Simulation summary

| Formula | Space group | lab value | Theory | Cell volume per atom [Å³ per atom] |
|---|---|---|---|---|
| ordered CaTa0.75Nb0.25N2 | R-3m | - | r2SCAN | 12.0 |
| Mg2ThS4 | Imma | - | r2SCAN | 24.2 |
| Ta5Se8 | Pmma | - | r2SCAN+rVV10 | 20.6 |
| KV3Mo2O14 | Cm | - | r2SCAN | 15.3 |
| ordered Ba0.5Ca0.5Ag5 | P6/mmm | - | PBEsol | 20.9 |
| V5WSi2 | Pmn21 | - | r2SCAN | 13.1 |
| Na2V3O7 | P-31c | Na2V3O7 (P31c): volume 13.60 Å³/atom (diffraction) | r2SCAN+U | 13.5 |
| MgZnGe2As4 | Pc | - | r2SCAN+rVV10 | 23.4 |